compound  space group  case  theory  result  measured
Ac$_2$O$_3$  Ia$\bar{3}$, cubic  -  HSE06 hybrid DFT  atomic volume 20 Å3/atom  Ac2O3 (P-3m1): volume = 18.16 Å³/atom (diffraction)
O$_5$SbTa  P2/c, monoclinic  (0 1 0) surface  r2SCAN meta-GGA  surface energy per unit area 1.3 J m⁻²  -